Calculated properties

* chalcopyrite-type zinc tin phosphide, -1% (001) biaxial strain: HSE06 calculated smallest direct gap 1.759 eV [expt.: unstrained ZnSnP2 (I-42d): band gap 1.67 eV (295 K, band-to-band photoluminescence)]
* Ge4S5Se3 (Pm): HSE06+D3(BJ) calculated smallest direct gap 0.785 eV
* AcCsSe2 (P6_3/mmc, No. 194), under biaxial strain of +1.6% in the (11-20) plane, other dimensions fixed: PBE0 calculated smallest direct gap 4.197 eV
* In2Hf2O7 (C2/m): DSH calculated smallest direct gap 5.636 eV